Calculated properties

HSE run on MoSi6W2 (space group C222) finished: calculated VBM–CBM gap = 0.3 eV
GGA-PBE run on SrCaPt3O8 (space group R3m), -1.6% uniaxial strain along [11-20] finished: calculated direct band gap = 0.940 eV
PET-OMAD-S (machine-learned potential) run on N4Nb3Zr (space group R-3m), under 2 GPa finished: volume = 11 Å³/atom
GGA-PBEsol run on Co2Pd2Fe (space group R3m) finished: enthalpy of formation = 0.1 eV per atom
r²SCAN run on h-BN (space group P63/mmc), +1.2% biaxial strain in the (0001) plane (remark: doubtful) finished: hole effective mass (harmonic mean over directions) = 0.996 m_e
PET-OMat-S (machine-learned potential) run on L10 IrV, under biaxial strain of -0.75% in the (001) plane finished: volume = 14 Å³/atom; vs expt.: unstrained IrV (P4/mmm): volume = 14.00 Å³/atom (diffraction)
GGA-PBE run on GaInSe4Tl2 (space group I-42m), uniaxial [001] strain of +1.5% finished: lattice parameter a = 8.219 Å, unit-cell parameter c = 6.865 Å, ρ_calc = 6.510 g/cm^3, average distance from each atom to its closest neighbor = 2.739 Å, shortest Se–neighbor distance in the first coordination shell = 2.479 Å, largest Se–ligand distance in the first coordination shell = 2.654 Å
GGA-PBE run on CoRh (space group P3m1) finished: magnetization M = 1.1 μ_B/atom